DFT results

compound; symmetry; case; method; remark; result; lab value
monoclinic C5Nb2Ta3; C2/m, monoclinic; -1% uniaxial strain along [010]; DFT (r2SCAN); -; volume 11.1 Å3/atom; -
orthorhombic Ga2In2P3Sb; Amm2, orthorhombic; -0.8% uniaxial strain along [100]; DFT (PBE); -; "unit-cell edge length a 4.149 angstrom; unit-cell edge length b 8.322 angstrom; unit-cell parameter c 11.95 angstrom; density ρ 4.698 g/cm^3; average nearest-neighbor distance ⟨dNN⟩ 2.492 angstrom; minimum first-shell distance around P 2.407 angstrom"; -
orthorhombic HfN3TiZr; Imm2, orthorhombic; +0.8% biaxial strain in the (001) plane; DFT-LDA; -; calculated VBM–CBM gap 0.00 eV; -
ilmenite CdSnO3; R-3; -; PET-OMat-S (machine-learned potential); -; volume 13.6 Å3/atom; -
orthorhombic Ge4Si3Sn; Amm2, orthorhombic; -; SevenNet-0 (machine-learned potential); -; volume 23.4 Å3/atom; -
Ag4GeSiSb4; Amm2; -; PET-OMAD-S (machine-learned potential); -; lowest optical phonon frequency at Γ (imaginary shown as negative) -41.65 1/cm; -
tetragonal La2O6RuSc; P4/mmm, tetragonal; at 1.5 GPa; MACE-MPA-0 (machine-learned potential); -; volume 12.9 Å3/atom; -
WS2; P63/mmc; on the lattice of WSe2; HSE06@PBE; -; calculated VBM–CBM gap 1.18 eV; unstrained WS2 (2H, P63/mmc): band gap 1.4 eV (bulk, indirect)
tetragonal Cu2MnP; I41/amd, tetragonal; -; DFT (PBE); -; volume 12.5 Å3/atom; -
Cd2CrO4; I4/mmm; at 5 GPa; PET-OMat-S (machine-learned potential); -; volume 11.7 Å3/atom; -
trigonal Ge3SSeTe; P3m1, trigonal; -; PET-OMat-S (machine-learned potential); -; formation energy -0.16 eV/atom; -
tetragonal HfSi2Ta; P4/mmm, tetragonal; -; DFT (PBEsol); -; "electronic density of states near the Fermi level (within about 0.2 eV) 0.526 states/eV per atom; average band velocity magnitude at EF 4.854 10⁵ m/s; Hill shear modulus 59.61 GPa; VRH Young's modulus 157.7 GPa; stiffness matrix element C11 225.5 GPa; stiffness matrix element C12 176.0 GPa"; -
tetragonal CCrNNb; P4/mmm, tetragonal; -; DFT (PBE); not the ground state; net magnetic moment μ 0.63 μB/atom; -
TaSnSe4; -; sheet; rev-vdW-DF2; -; work function Φ 5.51 eV; -
Ba2HfO4; I4/mmm; -; TASK; -; calculated VBM–CBM gap 4.81 eV; -
hexagonal P8Si3Zr3; P-6, hexagonal; at 5 GPa; DFT (PBEsol); -; "unit-cell edge length a 9.106 angstrom; unit-cell parameter c 3.436 angstrom; density ρ 4.077 g/cm^3; average nearest-neighbor distance ⟨dNN⟩ 2.323 angstrom; minimum first-shell distance around P 2.203 angstrom; longest P bond length in the first coordination shell 2.729 angstrom"; -
Cu3Au-type NaPb3; -; -; MACE-MPA-0 (machine-learned potential); -; formation energy -0.12 eV/atom; -
SrCaSn2O6; P4/mmm; -; DFT (PBEsol); doubtful; direction-averaged hole mass mh (harmonic mean) 0.997 m_e; -
CuAu-I ordered As2GaIn; -; at 3 GPa; DFT (PBEsol); -; volume 24.3 Å3/atom; -
wurtzite AlAs; P63mc, hexagonal; +2.4% biaxial strain in the (10-10) plane; GFN1-xTB (tight binding); -; "strain energy 9.011 meV per atom; mean biaxial stress (tension positive) 2.716 GPa"; -
tetragonal Ba2NbO6Ti; P4/mmm, tetragonal; -; DFT (r2SCAN); -; electronic density of states near the Fermi level (within about 0.2 eV) 0.203 states/eV per atom; -
orthorhombic N2SiZn; Pna21, orthorhombic; at 20 GPa; DFT (r2SCAN); doubtful; direction-averaged hole mass mh (harmonic mean) 1.201 m_e; -
MoSe2; -; 2D sheet; DFT (PBEsol); -; IP 5.37 eV; -
trigonal Al2Ga; P-3m1, trigonal; -1.5% uniaxial strain along [0001]; DFT (PBE); -; lowest optical phonon frequency at Γ (imaginary shown as negative) 66.89 1/cm; -
trigonal AlAs4GaIn4Sb2; P3m1, trigonal; -2.4% uniaxial strain along [1-100], other dimensions held; DFT (PBEsol); -; "strain energy 4.809 meV per atom; applied uniaxial stress (σ > 0 for tension) -2.333 GPa"; -
zinc-blende GaP; F-43m; at 4 GPa; DFT (PBE); without LO-TO splitting; highest phonon wavenumber at q = 0 (without LO–TO splitting) 363 1/cm; GaP (zinc blende, F-43m) at ambient pressure: highest zone-centre phonon 367 cm⁻¹ (Raman spectroscopy)
tetragonal BaO6SrTi2; I4mm, tetragonal; -; rSCAN; -; calculated VBM–CBM gap 2.34 eV; Ba0.5Sr0.5TiO3 (alloy, Pm-3m): optical gap 3.05 eV (film, spin-coated at 5500 rpm on Si(100), annealed 850 C, reflectance Tauc plot)
hexagonal InO3Sc; P63/mmc, hexagonal; -; DFT (r2SCAN); -; calculated VBM–CBM gap 2.98 eV; -
H2Sb2TiO6; P-3m1; -; LDA+U; -; direction-averaged hole mass mh (harmonic mean) 2.319 m_e; -
Li2TiO3; C2/c; on the lattice of Li2ZrO3; DFT-LDA; -; CBM effective mass 1.10 m_e; -
trigonal SSeZn2; P3m1, trigonal; -1% uniaxial strain along [11-20]; DFT-LDA; -; volume 19.9 Å3/atom; -
CaCO3; Ama2; at 10 GPa; HSE06@PBE; -; calculated VBM–CBM gap 6.38 eV; -